Computed values

r2SCAN+rVV10 gives Al1 In3 N3 Sb1 (P3m1) a formation energy of -0.4 eV/atom. r2SCAN predicts that ordered Zr0.5Ti0.5NiSi (P-4m2) has a bulk modulus of 162 GPa. r2SCAN gives InGaN2 (R3m) (+3.6% shear strain between [11-20] and [1-100]) an energy relative to the unstrained cell of 4.581 meV/atom and a shear stress of 3.051 GPa. r2SCAN gives ordered Sn0.5Si2.5C (Pmm2) (strained +3.6% in shear between [010] and [100]) a reflectance at 589 nm of 57.55 %, a refractive index at 589 nm of 3.585, an extinction coefficient at 589 nm of 3.572, a refractive index at 193 nm of 1.038 and an extinction coefficient at 193 nm of 2.616. PBEsol gives cubic antiperovskite Sr3SiO a calculated band gap of 0.0 eV. As measured, Sr3SiO (Pnma) has a band gap of 0.84 eV (powder, diffuse reflectance). r2SCAN predicts that Ag2Ga2SSe3 (P1) has a volume of 24 Å³/atom. r2SCAN predicts that Mg2 S4 Sn1 (P-3m1) has an elastic constant C13 of 29.52 GPa, an elastic constant C33 of 139.8 GPa, an elastic constant C44 of 23.01 GPa, a Poisson's ratio (Hill average) of 0.293, a longitudinal speed of sound in a polycrystal of 5.277 km/s and a transverse speed of sound in a polycrystal of 2.854 km/s. PBEsol gives Ca1 In2 Sb1 (P4/mmm) (remark: doubtful) a mean Fermi velocity of 7.585 10⁵ m/s. HSE06 gives Cu1 Ga2 Hf1 (Cmcm) (at 8 GPa) a density of states within about 0.2 eV of the Fermi level of 0.339 states/eV per atom. LDA predicts that Au1 Pd5 Sn3 (P6_3/mcm) has a density of states within about 0.4 eV of the Fermi level of 0.357 states/eV per atom. r2SCAN+D3(BJ) predicts that NbPt3S3Se5 (P3m1) (+0.75% uniaxial strain along [0001]) has a calculated band gap of 0.0 eV. r2SCAN gives Al1 Ni2 Pd1 (P4/mmm) a longitudinal speed of sound in a polycrystal of 6.029 km/s, a transverse speed of sound in a polycrystal of 3.206 km/s and an elastic Debye temperature of 463.1 K. r2SCAN gives As2 In5 N2 Sb1 (R3m) ([0001] axis strained uniaxially by -2%) a lattice constant a of 4.057 Å, a lattice constant c of 50.19 Å, a density of 6.083 g/cm³, a mean distance to the nearest neighbour of 2.373 Å, a shortest distance from Sb to its first shell of neighbours of 2.745 Å and a longest distance from Sb to its first shell of neighbours of 2.798 Å. WC gives Ge3 Pd4 Sr2 Zn1 (P-4m2) (remark: doubtful: it includes the strain energy of another functional's geometry) a formation energy of -0.7 eV/atom. HSE12 gives full-Heusler MnCo2Al (remark: doubtful) a longitudinal speed of sound in a polycrystal of 5.728 km/s, a transverse speed of sound in a polycrystal of 3.440 km/s and an elastic Debye temperature of 472.6 K. SevenNet-0 (machine-learned potential) predicts that La3 Ni2 Sn7 (Cmmm) ([010] axis strained uniaxially by -1.6%) has a volume of 25 Å³/atom. QSGW gives Hf1 O6 Pb2 Sn1 (Fm-3m) a calculated smallest direct gap of 4.464 eV. PBEsol gives Co3 Cu2 Pt1 (Amm2) (fixed Co3NiCu2 cell) a calculated band gap of 0.0 eV. mBEEF gives Cd2 Si1 Te4 (I-42m) (fixed Hg2SiTe4 cell) a calculated smallest direct gap of 2.068 eV. PBEsol predicts that Fe4 Mn1 Pt3 (Pm) ((001)-plane biaxial strain: +1%) has a longest distance from Mn to its first shell of neighbours of 2.734 Å and a strain normal to the (001) plane of -0.635 %. PBEsol gives Pb3SnS4 (Cmmm) (on the lattice of Pb3SnSe4) a bulk modulus of 38 GPa. r2SCAN gives C1 N2 O3 Ti12 (Cmm2) (at 10 GPa) a longest distance from Ti to its first shell of neighbours of 2.077 Å and a change in volume of -4.402 %. WC gives AuCd-type MoPt ([100] axis strained uniaxially by +0.5%) a density of states within about 0.2 eV of the Fermi level of 0.745 states/eV per atom and a mean Fermi velocity of 3.691 10⁵ m/s. rigid-ion Morse (force field) gives Ni1 O4 Sr3 (R-3c) a shear modulus (Hill average) of 35.52 GPa, a Young's modulus (Hill average) of 91.71 GPa, an elastic constant C11 of 128.1 GPa, an elastic constant C12 of 51.42 GPa, an elastic constant C13 of 43.22 GPa and an elastic constant C33 of 126.7 GPa. PBEsol predicts that ordered Hf0.25Zr0.25Ti0.5O2 (Cm) has a volume of 13 Å³/atom. HSE06 predicts that ordered Hg0.2Zn0.8Se0.2Te0.8 (Cm) (at 4.5 GPa) has a calculated smallest direct gap of 1.641 eV. PBEsol predicts that Ba1 In6 Sn2 (P4/mmm) (remark: doubtful) has a density of states within about 0.2 eV of the Fermi level of 0.653 states/eV per atom. TASK gives Hg2Mg4S3Se3 (P3m1) a mean electron effective mass of 0.24 m_e. mTASK predicts that B2 Ga1 In4 P7 (Imm2) ((010)-plane biaxial strain: +3%) has a median energy of the optical transitions of 5.164 eV. PBEsol predicts that Ag1 Mg5 Rh1 (P4/mmm) has a density of states within about 0.2 eV of the Fermi level of 0.426 states/eV per atom, a shear modulus (Hill average) of 25.42 GPa, a Young's modulus (Hill average) of 66.80 GPa, an elastic constant C11 of 101.7 GPa, an elastic constant C12 of 29.12 GPa and an elastic constant C13 of 50.80 GPa. r2SCAN gives H6 N4 Ni1 O4 (C2/m) (at 4 GPa) (remark: doubtful) a mean electron effective mass of 1.45 m_e. PET-OMat-S (machine-learned potential) gives Au1 Ru3 Y2 (R-3m) a lowest optical phonon at the zone centre (negative if imaginary) of 70.38 cm⁻¹.